DFT results

| Compound | Space group | System | Method | Result | expt. |
|---|---|---|---|---|---|
| Hg4S2SeTe | P3m1 | P3m1 order with 10% unlike pairs | DFT (PBEsol) | density 7.799 g/cm³; mean distance to the nearest neighbour 2.609 Å; lattice constant a 4.314 Å; lattice constant c 28.34 Å | - |
| In₄PAs₂Sb | P3m1 | - | optB88-vdW | formation energy -0.17 eV per atom | - |
| Zn₂Au | I4/mmm | uniaxial strain ∥ [110]: +1.5% | DFT (PBEsol) | volume 15.1 Å³ per atom | - |
| InAg7O4 | C2/m | - | DFT (PBE) | bulk modulus 55 GPa | - |
| FeHfSr₂O₆ | Fm-3m | biaxially strained by -0.8% in the (001) plane | SevenNet-0 (machine-learned potential) | volume 13.0 Å³ per atom | - |
| Cs₂GeCl₆ | Fm-3m | biaxially strained by -1.5% in the (001) plane | DFT (PBEsol) | volume 29.1 Å³ per atom | unstrained Cs2GeCl6 (Fm-3m): volume 29.56 Å³/atom (diffraction) |
| WSnO₅ | I4mm | - | DFT (PBE) | volume 19.1 Å³ per atom | - |
| RuCu | Pm-3m | on the lattice of NiCu | r2SCAN meta-GGA | density of states within about 0.2 eV of the Fermi level 0.919 states/eV per atom; mean Fermi velocity 4.798 10⁵ m/s | - |